Bi2RuAlO6 [C2/m] by SCAN (remark: doubtful: it includes the strain energy of another functional's geometry) => heat of formation -1.54 eV per atom
ScLiO2 [#92] by GGA-PBEsol => average volume per atom 12.8 Å³ per atom
SnCaSc2O6 [#146] by MACE-MPA-0 (machine-learned potential) => bulk modulus B0 146 GPa
Mn2P [P-62m], no spin by r²SCAN => average volume per atom 10.7 Å³ per atom; vs lab value: Mn2P (P-62m): volume = 12.26 Å³/atom (diffraction)
SnSi2O6 [#5] by GGA-PBE => unit cell dimension a 9.363 angstrom, unit cell dimension b 4.964 angstrom, length of lattice vector c 5.766 angstrom, mass density 3.357 g/cc, average nearest-neighbour interatomic distance 1.669 angstrom, lattice parameter β (conventional cell) 90.74 deg
NaHTa2O6 [R3] by SevenNet-l3i5 (machine-learned potential) => lowest optical-branch frequency at the BZ center (negative for an imaginary mode) -1415 cm-1
NiFe [Pm-3m] by GGA-PBE => unit cell dimension a 2.858 angstrom, mass density 8.149 g/cc, average nearest-neighbour interatomic distance 2.475 angstrom, shortest Ni nearest-neighbour distance 2.475 angstrom, d_max from Ni to its first coordination shell 2.475 angstrom; vs lab value: NiFe (tetrataenite, P4/mmm): density = 8.28 g/cm³
HfGeW2O10 [#25], -3% biaxial strain in the (001) plane, other dimensions held by GGA-PBEsol => computed smallest valence-to-conduction band gap at the same k-point 0.429 eV
Sn2CuAu [#156], -1% uniaxial strain along [0001] by PET-OMat-S (machine-learned potential) => strain-induced change in total energy 0.669 meV per atom, tension-positive uniaxial stress -1.013 GPa
Hf2ZrTaSi4 [Pmmm], at 12 GPa by r²SCAN => computed band gap 0.00 eV
L10 PtCo by GGA-PBE => lowest optical-branch frequency at the BZ center (negative for an imaginary mode) 150.7 cm-1
SnHfSr2O6 [#225] by SevenNet-0 (machine-learned potential) => average volume per atom 14.0 Å³ per atom